DFT results

Q: What does r2SCAN meta-GGA give for Cd₅HgS₂Se₄ (P3)?
A: The lattice constant a is 7.419 Å and the lattice constant c is 6.992 Å.

Task: estimate the r2SCAN meta-GGA result for theta-alumina (C2/m).
Answer: lattice constant a 11.81 Å, lattice constant b 2.910 Å and lattice constant c 5.620 Å
Measurements on it find a = 11.86, c = 5.63 Å (powder, X-ray diffraction, on the paper's own axes).

Task: estimate the r2SCAN meta-GGA result for MgCdZnSe₃ (P3m1).
Answer: lattice constant a 4.178 Å and lattice constant c 10.28 Å

Task: estimate the r2SCAN meta-GGA result for Au4Ag3Bi (Pmma).
Answer: lattice constant a 9.452 Å, lattice constant b 6.370 Å and lattice constant c 5.057 Å